Computed values

With PET-OMat-S (machine-learned potential), we obtain for MgZnIn4O8 [F-43m] (-3% (001) biaxial strain) a cell volume per atom of 12.9 Å3/atom.
With revPBE+D3(BJ), we obtain for lonsdaleite (C) a cell volume per atom of 5.6 Å3/atom. Experiment gives it a volume of 5.56 Å³/atom (diffraction).
With PW91, we obtain for Al4P3As [Amm2] (-2.4% (001) biaxial strain) a cell volume per atom of 20.9 Å3/atom.
Calculations on Ge2Sc2Te5 [R3m] with rev-vdW-DF2 yield a cell volume per atom of 28.8 Å3/atom.
Calculations on Sn2PbSi5 [Pm] (+3.6% (001) biaxial strain) with DFT-PBE yield a cell volume per atom of 27.8 Å3/atom.
With DFT-PBE, we obtain for LiAg3 [I4/mmm] (+0.5% (001) biaxial strain) a cell volume per atom of 17.2 Å3/atom.
Calculations on NaAsF6 [R-3] with DFT-PBE (remark: doubtful) yield a cell volume per atom of 15.2 Å3/atom.
Calculations on Sr2HfTiO6 [P4/mmm] with MACE-MPA-0 (machine-learned potential) yield a cell volume per atom of 13.3 Å3/atom.
Calculations on Sc2InGaO6 [P-3m1] (+1% (0001) biaxial strain) with DFT-PBEsol yield a cell volume per atom of 12.3 Å3/atom.
With DFT-PBE, we obtain for MnP-type FeP [Pnma] (-1% biaxial strain in the (001) plane) a cell volume per atom of 11.2 Å3/atom. Measurements on unstrained FeP (Pnma) find a volume of 11.80 Å³/atom (diffraction).
Calculations on cubic perovskite AlBiO3 [Pm-3m] with DFT-PBEsol yield a cell volume per atom of 10.6 Å3/atom.
With MACE-MPA-0 (machine-learned potential), we obtain for CdGa2O4 spinel (+1% (001) biaxial strain) a cell volume per atom of 11.9 Å3/atom.
With PET-MAD-S 1.6 (machine-learned potential), we obtain for CsCl-type LuAu a cell volume per atom of 21.3 Å3/atom. Measurements on it find a volume of 21.35 Å³/atom (diffraction).
Calculations on HfSiO4 [Ima2] (-1% strain applied along the [100] axis) with SevenNet-0 (machine-learned potential) yield a cell volume per atom of 25.4 Å3/atom. Experiment gives unstrained HfSiO4 (I41/amd) a volume of 10.73 Å³/atom (diffraction).
With PET-OMat-S (machine-learned potential), we obtain for Sc2InB2N5 [R-3m] a cell volume per atom of 9.4 Å3/atom.
Calculations on MgCd4ZnTe6 [Cm] with DFT-PBE yield a cell volume per atom of 34.8 Å3/atom.
With DFT-r2SCAN, we obtain for SnSi7 [P3m1] (+2% (0001) biaxial strain) a cell volume per atom of 22.4 Å3/atom.
Calculations on InGaS2 [P-6m2] with DFT (LDA) yield a cell volume per atom of 22.8 Å3/atom.
Calculations on AgCu2AuSn2 [I4mm] with DFT-PBEsol yield a cell volume per atom of 17.8 Å3/atom.
Calculations on TaAs2 [C2/m] with DFT-PBEsol yield a cell volume per atom of 17.7 Å3/atom.
Calculations on PbSnSSe [Pmm2] (-4.5% uniaxial strain along [001]) with DFT-PBEsol yield a cell volume per atom of 25.9 Å3/atom.
With PET-OMat-S (machine-learned potential), we obtain for dolomite-type CaB2SnO6 (pressure: 12 GPa) a cell volume per atom of 10.4 Å3/atom. When CaB2SnO6 (R-3) at ambient pressure is measured, the volume is 10.96 Å³/atom (diffraction).
With PET-OMat-S (machine-learned potential), we obtain for ZrMoMn2Ru4 [R-3m] (+1.5% (0001) biaxial strain) a cell volume per atom of 15.3 Å3/atom.
Calculations on Sn6CSi3 [Cm] with DFT-PBEsol yield a cell volume per atom of 25.0 Å3/atom.
Calculations on Hf3TiN4 [R-3m] (+1% (0001) biaxial strain) with optB88-vdW yield a cell volume per atom of 11.4 Å3/atom.
Calculations on Na2La2V3O10 [I4/mmm] with PBE+U yield a cell volume per atom of 12.5 Å3/atom.
Calculations on ScSn3Si4 [Pm-3m] (-0.75% (001) biaxial strain) with DFT-PBE yield a cell volume per atom of 22.0 Å3/atom.
Calculations on In2CS [R3m] with DFT-PBEsol yield a cell volume per atom of 20.6 Å3/atom.
Calculations on KAu3S2 [C2/m] (+1.5% strain applied along the [001] axis) with DFT-PBE (remark: doubtful: it relaxed to a cell whose proportions differ from the given one's by over 8%) yield a cell volume per atom of 28.3 Å3/atom.
Calculations on ZrPdSi2 [P2_1/m] (pressure: 6 GPa) with DFT-PBEsol yield a cell volume per atom of 15.5 Å3/atom.
With PET-OMAD-S (machine-learned potential), we obtain for AuAg2Cu2In7 [P2] (at 2 GPa) a cell volume per atom of 19.5 Å3/atom.
With DFT-PBE, we obtain for TiO2 [P3_221] (-1.6% (0001) biaxial strain) a cell volume per atom of 19.9 Å3/atom. In the lab, unstrained TiO2 (P42/mnm) shows a volume of 10.41 Å³/atom (diffraction).